* NbWMo in P3m1, no. 156: SevenNet-l3i5 (machine-learned potential) volume per atom 17 A^3/atom
* TiWNi4 in C2/m, no. 12, (100) surface plane, film 11.7 angstroms in thickness: WC DOS near E_F (about ±0.2 eV) 0.944 states/eV per atom
* C in R-3, (10-11) surface, 10.3 Å film, hydrogen-capped: PBE ionization potential 4.0 eV
* Ta4BC in P4/mcc, no. 124, tungsten substitutional on tantalum, substitution level 1/16: PBE (remark: doubtful: the cells may differ in a second way, such as a distortion that only some of them made, so their differences needn't come from the stated change) DOS near E_F (about ±0.4 eV) 0.435 states/eV per atom
* TaNbN2 in Pmm2, no. 25: MACE-MPA-0 (machine-learned potential) formation energy -1.1 eV atom⁻¹
* niobium(IV) selenide, phosphorus substitutional on selenium in a sheet, +0.5% in-plane biaxial strain, 12.5% P doping: WC DOS near E_F (about ±0.4 eV) 0.485 states/eV per atom
* TiPdPt2Si3Ge in Pm, no. 6: r2SCAN (remark: doubtful: it includes the strain energy of another functional's geometry) enthalpy of mixing ΔH_mix from the Pm end members TiPt3Si3Ge and TiPd3Si3Ge -11.76 meV per atom
* Ga2Al3As3Sb2 in R3m, no. 160, (11-20) surface plane, film 6.2 angstroms in thickness: PBE (remark: doubtful: the gap is so narrow that the bands may be crossed or inverted) theoretical smallest valence-to-conduction band gap at the same k-point 0.166 eV
* ScGe2SbTe5 in P3m1, neutral Te-on-Sb antisite, 36-atom cell: HSEsol (remark: doubtful: the step to a band edge, which was taken from another method's bands, may not hold here) theoretical energy gap between occupied and unoccupied states 0.000 eV
* CsRbAg4I6 in Amm2, no. 38: r²SCANh theoretical largest energy gap near the Fermi level 3.389 eV, theoretical energy gap between occupied and unoccupied states 3.389 eV
* FeB-type hafnium monosilicide, (001) surface plane, film 10.5 angstroms in thickness: PBE DOS near E_F (about ±0.2 eV) 0.623 states/eV per atom
* W3Ge2Si4 in C2/m: PET-OMat-S (machine-learned potential) formation energy -0.2 eV atom⁻¹
* In2GaN3 in P3m1, Cd substituting for In (site 4 of 4), 1 in 12: PBEsol theoretical energy gap between occupied and unoccupied states 0.000 eV
* rock-salt TiN in Fm-3m: WC DOS near E_F (about ±0.2 eV) 0.404 states/eV per atom, average band velocity magnitude at E_F 7.306 10⁵ m/s
* Nb2HfO6 in P42/mnm, (001) surface, 17.9 Å film: HSE06 (remark: doubtful: the cells may differ in a second way, such as a distortion that only some of them made, so their differences needn't come from the stated change) theoretical smallest valence-to-conduction band gap at the same k-point 1.513 eV
* InGaS3 in R32: SevenNet-l3i5+D3(BJ) (machine-learned potential) C44 13.04 GPa, Poisson's ratio (Hill) 0.386, polycrystalline longitudinal elastic wave velocity v_l 4.953 km/s, isotropic aggregate V_S 2.136 km/s, θ_D from the mean sound velocity 263.5 K
* CuI in P3m1, sheet, 2 layers: PBE+D3 cleaving energy 0.3 J m⁻²
* MnP-type iridium monosilicide in Pnma, no. 62: PET-MAD-S 1.6 (machine-learned potential) volume per atom 14 A^3/atom; vs observed: volume 13.99 Å³/atom (diffraction)
* Zr6CN5 in P-3m1, no. 164, neutral vacant nitrogen site (site 3 of 3), cell size N_atoms = 36: r2SCAN DOS near E_F (about ±0.4 eV) 0.284 states/eV per atom
* MnP-type chromium(III) phosphide, (100) surface plane, film 5.3 angstroms in thickness: PBEsol (remark: doubtful) work function 5.1 eV
* rock-salt zirconium(III) nitride in Fm-3m, no. 225, neutral hydrogen in an interstitial position, 32-atom cell, Zr-rich growth conditions: PET-OMAD-S (machine-learned potential) E_f 1.3 eV
* LiHg3 in P63/mmc, no. 194, neutral mercury antisite on the lithium site, cell size N_atoms = 24: r2SCAN mean outward displacement of first-shell atoms from the defect site 0.062 angstrom, maximum displacement of a host atom from its unrelaxed position 0.076 angstrom
* GaAl2N3 in Cm, no. 8, neutral vacant nitrogen site (site 5 of 6), 36-atom simulation cell, with respect to the elemental phases: MACE-MPA-0+D3(BJ) (machine-learned potential) E_f 3.8 eV
* indium sesquitelluride in R-3m, no. 166: PBE+D3(BJ) DOS near E_F (about ±0.2 eV) 0.264 states/eV per atom
* AgTiGe, (10-10) film, about 12 Å thick (on the ordered crystal's own axes), with Tl for the outermost Ag: PBEsol theoretical VBM–CBM gap 0.0 eV
* rutile hafnium(IV) oxide in P42/mnm, no. 136, (001) surface plane, film 6.4 angstroms in thickness: HSE06@PBE CBM depth below vacuum 1.8 eV; vs observed: HfO2 (phase not stated): electron affinity 2.7 eV
* Ta3CN2 in Cm, no. 8, oxygen substitutional on nitrogen (site 1 of 2), substitution level 1/12: PBEsol substitutional energy -1.5 eV
* La2Zn6SnGe2 in Amm2: PBEsol formation energy -0.4 eV atom⁻¹
* Fe5Ni in Cmmm, no. 65, (010) surface plane, film 12.1 angstroms in thickness: MEAM (force field) surface energy per unit area 2.3 J m⁻²
* γ-YPS, (010) surface plane, film 10.8 angstroms in thickness: HSE06@PBE CBM depth below vacuum 1.9 eV
* GeSi7 in P-42m, no. 111, phosphorus substitutional on germanium, -2.25% biaxial strain in the (001) plane, 1/4 doping: SevenNet-0 (machine-learned potential) substitutional energy -0.4 eV
* KSbO2 in C2/c, no. 15, (001) surface plane, film 9.2 angstroms in thickness: LAK theoretical VBM–CBM gap 2.4 eV